Q: What does SOGGA give for scandium copper oxide (Sc<sub>3</sub>CuO) [#63] (pressure: 6 GPa)?
A: The calculated VBM–CBM gap is 0.00 eV.

Task: estimate the PBEsol+DMFT result for FeCo<sub>3</sub> intermetallic [#123] (remark: not the ground state).
Answer: calculated VBM–CBM gap 0.00 eV

Task: estimate the HSE06+D3(BJ) result for ZrW<sub>2</sub>MoSe<sub>3</sub>S<sub>5</sub> [#6] (+0.5% uniaxial deformation along [100]).
Answer: calculated VBM–CBM gap 0.00 eV

Q: What does vdW-DF2 give for C<sub>8</sub>H<sub>2</sub>Br<sub>4</sub>O<sub>4</sub> [#12]?
A: The calculated VBM–CBM gap is 3.04 eV.

Task: estimate the TPSS result for zirconium titanium sulfide (ZrTiS<sub>4</sub>) [#10].
Answer: calculated VBM–CBM gap 0.43 eV

Q: What does r2SCAN give for Co8Ga [I4/mmm]?
A: The calculated VBM–CBM gap is 0.00 eV.

Q: What does r2SCAN-L give for CrNi [Pm-3m]?
A: The calculated VBM–CBM gap is 0.00 eV.

Task: estimate the DD-r2SCANH result for C6Al2Cl10N2S4 [P-1].
Answer: calculated VBM–CBM gap 2.52 eV

Task: estimate the r2SCAN result for potassium nickel hydride (K<sub>2</sub>NiH<sub>4</sub>) [#139].
Answer: calculated VBM–CBM gap 1.69 eV

Q: What does LDA give for SOI<sub>2</sub> [#14] (pressure: 1 GPa)?
A: The calculated VBM–CBM gap is 1.06 eV.

Q: What does rVV10 give for C<sub>4</sub>H<sub>4</sub>BI<sub>3</sub>N<sub>2</sub> [#2]?
A: The calculated VBM–CBM gap is 1.32 eV.

Q: What does evGW0@r2SCAN give for lanthanum palladium oxide (La<sub>4</sub>PdO<sub>8</sub>) [#65]?
A: The calculated VBM–CBM gap is 3.42 eV.

Q: What does TASK give for PF<sub>3</sub> [#40] (+0.75% equibiaxial strain in (100))?
A: The calculated VBM–CBM gap is 7.45 eV.

Task: estimate the HSE06@PBE result for magnesium zinc oxide (MgZn<sub>2</sub>O<sub>3</sub>) [#119].
Answer: calculated VBM–CBM gap 3.24 eV
When MgZn2O3 (alloy, P63mc) is measured, the band gap is 3.99 eV (film, optical transmission).

Task: estimate the r2SCAN result for C4H6O2 [Fdd2].
Answer: calculated VBM–CBM gap 5.21 eV

Task: estimate the PBEsol+DMFT result for Co<sub>3</sub>Pt<sub>5</sub> intermetallic [#25] (in the Co<sub>3</sub>Ni<sub>5</sub> lattice).
Answer: calculated VBM–CBM gap 0.00 eV

Task: estimate the HSE06 result for Pb<sub>3</sub>ZnSeTe<sub>3</sub> [#156].
Answer: calculated VBM–CBM gap 1.13 eV

Task: estimate the GW (G0W0 from HSE06) result for yttrium indium manganese oxide (YInMn<sub>2</sub>O<sub>7</sub>) [#74].
Answer: calculated VBM–CBM gap 3.24 eV

Q: What does LDA give for CrAs2Se6 [R3] (+2.4% biaxial strain in the (0001) plane, other dimensions held)?
A: The calculated VBM–CBM gap is 0.00 eV.

Task: estimate the r2SCAN result for Ag<sub>3</sub>In<sub>5</sub> intermetallic [#8].
Answer: calculated VBM–CBM gap 0.00 eV

Task: estimate the HSE06 result for barium tantalum oxide (BaTaO<sub>3</sub>) [#221].
Answer: calculated VBM–CBM gap 0.00 eV

Q: What does HSE06 give for HfZrZn12In2 [I4/mmm]?
A: The calculated VBM–CBM gap is 0.00 eV.

Q: What does r2SCAN give for Co3P2O8 [P-1]?
A: The calculated VBM–CBM gap is 1.33 eV.

Task: estimate the HSE06 result for AgCo<sub>4</sub>Ni<sub>3</sub> intermetallic [#156] (-2.25% equibiaxial strain in (0001)).
Answer: calculated VBM–CBM gap 0.00 eV